{"compound": "TaMo₂ReS₈", "space_group": "Pmm2, orthorhombic", "method": "PET-OMAD-S+D3(BJ) (machine-learned potential)", "bulk modulus B [GPa]": 77}
{"compound": "WSO₆", "space_group": "P4/mmm, tetragonal", "method": "PBE", "bulk modulus B [GPa]": 160}
{"compound": "L12 ScGa₃", "space_group": "Pm-3m, cubic", "method": "AM05", "bulk modulus B [GPa]": 83}
{"compound": "rock-salt HfB", "space_group": "Fm-3m, cubic", "method": "PBEsol", "bulk modulus B [GPa]": 182}
{"compound": "ordered HfS₁.₈Se₀.₂", "space_group": "P3m1, trigonal", "method": "MACE-MPA-0+D3(BJ) (machine-learned potential)", "bulk modulus B [GPa]": 43}
{"compound": "BaCaHf2O6", "space_group": "P4/mmm", "method": "PBEsol", "bulk modulus B [GPa]": 175}
{"compound": "Mg₂CdZn₃Se₆", "space_group": "P3m1, trigonal", "method": "MACE-MPA-0 (machine-learned potential)", "bulk modulus B [GPa]": 49}
{"compound": "B2 TiRu", "space_group": "Pm-3m, cubic", "method": "PBEsol", "bulk modulus B [GPa]": 235}
{"compound": "ordered Sc₀.₅In₀.₅N", "space_group": "P4/mmm, tetragonal", "method": "PBEsol", "bulk modulus B [GPa]": 194}
{"compound": "CuInO₂", "space_group": "P6₃/mmc, hexagonal", "system": "cell parameters taken from CuScO₂", "method": "PBEsol", "bulk modulus B [GPa]": 190}
{"compound": "ordered Cd₀.₅Zn₀.₅Te", "space_group": "P3m1, trigonal", "method": "PBEsol", "bulk modulus B [GPa]": 45}
{"compound": "CaB₆", "space_group": "Pm-3m, cubic", "observed": "bulk modulus = 170 GPa (powder, synchrotron XRD in a diamond anvil cell at room temperature)", "method": "PBEsol", "bulk modulus B [GPa]": 153}
{"compound": "NbP", "space_group": "I4₁md, tetragonal", "observed": "bulk modulus = 207 GPa (synchrotron XRD in a diamond anvil cell)", "method": "WC", "bulk modulus B [GPa]": 202}
{"compound": "orthorhombic SiS₂", "space_group": "Ibam, orthorhombic", "method": "PBE+D3(BJ)", "bulk modulus B [GPa]": 17}
{"compound": "Co₅Pd₃", "space_group": "P-6m2, hexagonal", "method": "MEAM (force field)", "bulk modulus B [GPa]": 208}
{"compound": "ordered ZnS₀.₅Se₀.₅", "space_group": "P4/mmm, tetragonal", "method": "SevenNet-l3i5 (machine-learned potential)", "bulk modulus B [GPa]": 79}
{"compound": "In₂GaP₃", "space_group": "I-4m2, tetragonal", "method": "PET-OMat-S (machine-learned potential)", "bulk modulus B [GPa]": 63}
{"compound": "LiCaP", "space_group": "P-62m, hexagonal", "method": "PET-OMat-S (machine-learned potential)", "bulk modulus B [GPa]": 49}
{"compound": "BAlAsBi", "space_group": "P3m1, trigonal", "method": "PBE", "bulk modulus B [GPa]": 66}
{"compound": "PbAl₂HfO₆", "space_group": "P4/mmm, tetragonal", "method": "r2SCAN+rVV10", "bulk modulus B [GPa]": 220}
{"compound": "Ga₂AlN₃", "space_group": "Imm2, orthorhombic", "method": "PBE", "bulk modulus B [GPa]": 179}
{"compound": "In4GaAs2Sb3", "space_group": "I-4m2", "method": "SevenNet-0 (machine-learned potential)", "bulk modulus B [GPa]": 40}
{"compound": "LiAg₇", "space_group": "Fm-3m, cubic", "method": "LDA", "bulk modulus B [GPa]": 119}
{"compound": "MoCoNi", "space_group": "I4mm, tetragonal", "method": "MACE-MPA-0 (machine-learned potential)", "bulk modulus B [GPa]": 184}
{"compound": "Co", "space_group": "Fm-3m, cubic", "observed": "bulk modulus = 187 GPa (fcc)", "method": "RPBE", "bulk modulus B [GPa]": 187}
{"compound": "Zn₄SnS₆", "space_group": "Cc, monoclinic", "method": "MACE-MPA-0 (machine-learned potential)", "bulk modulus B [GPa]": 40}
{"compound": "rutile HfO₂", "space_group": "P4₂/mnm, tetragonal", "observed": "HfO2 (PbCl2 type, Pnma): bulk modulus = 340 GPa", "method": "AM05", "bulk modulus B [GPa]": 227}
{"compound": "ordered Ga₀.₄Al₀.₆As₀.₆Sb₀.₄", "space_group": "R3m, rhombohedral", "method": "MACE-MPA-0 (machine-learned potential)", "bulk modulus B [GPa]": 61}
{"compound": "ReSTe", "space_group": "P6₃mc, hexagonal", "method": "PBE+D3(BJ)", "bulk modulus B [GPa]": 59}
{"compound": "BaHfZn2", "space_group": "P4/mmm", "method": "PBEsol", "bulk modulus B [GPa]": 57}
{"compound": "La₂SbF₂Cl", "space_group": "P4mm, tetragonal", "system": "cell parameters taken from La₂AsF₂Cl", "method": "PET-MAD-S 1.6 (machine-learned potential)", "bulk modulus B [GPa]": 96}
{"compound": "TiSiC₂", "space_group": "P3m1, trigonal", "method": "PET-OMat-S (machine-learned potential)", "bulk modulus B [GPa]": 175}